Calculated properties

Experimentally, Pd3Mn (tetragonal, I4/mmm) has an ordered moment of 4.1 μB (for Mn, 77 K). GGA-PBE gives L12 Pd<sub>3</sub>Mn an elastic constant C12 of 128.6 GPa, an elastic constant C44 of 83.49 GPa, a largest spin moment on one atom of 3.927 μB, a Poisson's ratio (Hill average) of 0.331, a longitudinal speed of sound in a polycrystal of 4.698 km/s and a transverse speed of sound in a polycrystal of 2.364 km/s.

Measurements on Co (Fm-3m) find a C12 of 160 GPa (298 K) and a C44 of 92 GPa (298 K). Measurements on Co (cubic close-packed (fcc), nanocrystalline, Fm-3m) find an ordered moment of 1.8 μB (film, 21.6 nm, for Co, 300 K, SQUID magnetometry). optB86b-vdW gives β-Co an elastic constant C12 of 182.6 GPa, an elastic constant C44 of 153.3 GPa and a largest spin moment on one atom of 1.611 μB.

r2SCAN meta-GGA gives cubic CoSn intermetallic (Pm-3m, no. 221) an elastic constant C12 of 96.67 GPa, an elastic constant C44 of 3.70 GPa, a largest spin moment on one atom of 1.093 μB, a Poisson's ratio (Hill average) of 0.445, a longitudinal speed of sound in a polycrystal of 4.034 km/s and a transverse speed of sound in a polycrystal of 1.275 km/s.

In experiments on Mn3Ga (D0_22, I4/mmm), the ordered moment is 3.29 μB (for Mn, 2b site, total magnitude, tilted 21 deg from c-axis, neutron diffraction). GGA-PBEsol predicts that cubic Mn<sub>3</sub>Ga (Fm-3m, no. 225) (remark: not the ground state) has an elastic constant C12 of 196.6 GPa, an elastic constant C44 of 137.6 GPa, a largest spin moment on one atom of 1.177 μB, a Poisson's ratio (Hill average) of 0.331, a longitudinal speed of sound in a polycrystal of 6.261 km/s and a transverse speed of sound in a polycrystal of 3.147 km/s.

In experiments on Ni (Fm-3m), the C12 is 147.3 GPa (single crystal, 293 K, adiabatic), the C44 is 123 GPa (single crystal, mean of published measurements) and the ordered moment is 0.62 μB (for Ni, neutron scattering). GGA-PBE predicts that Ni has an elastic constant C12 of 158.1 GPa, an elastic constant C44 of 129.4 GPa and a largest spin moment on one atom of 0.657 μB.

Experiment gives Fe (Im-3m) a C12 of 140 GPa (α, 298 K), a C44 of 116 GPa (α, 298 K), an ordered moment of 2.22 μB (bcc, for Fe, polarised neutron diffraction), a Poisson's ratio of 0.29 (α, 298 K), a longitudinal speed of sound of 5.9 km/s (isotropic material) and a transverse speed of sound of 3.24 km/s (polycrystal, 295 K). GGA-PBEsol gives bcc Fe (Im-3m) an elastic constant C12 of 172.8 GPa, an elastic constant C44 of 125.5 GPa, a largest spin moment on one atom of 2.082 μB, a Poisson's ratio (Hill average) of 0.300, a longitudinal speed of sound in a polycrystal of 6.492 km/s and a transverse speed of sound in a polycrystal of 3.467 km/s.

In experiments on Fe3Pt (Pm-3m), the ordered moment is 2.7 μB (ordered fcc, for Fe). vdW-DF-cx predicts that L12 Fe<sub>3</sub>Pt (Pm-3m, no. 221) has an elastic constant C12 of 164.9 GPa, an elastic constant C44 of 95.86 GPa, a largest spin moment on one atom of 2.596 μB and a Poisson's ratio (Hill average) of 0.381.

GGA-PBEsol gives VZr (Pm-3m) (remark: not the ground state) an elastic constant C12 of 86.28 GPa, an elastic constant C44 of 30.62 GPa, a largest spin moment on one atom of 1.398 μB, a Poisson's ratio (Hill average) of 0.373, a longitudinal speed of sound in a polycrystal of 4.630 km/s and a transverse speed of sound in a polycrystal of 2.085 km/s.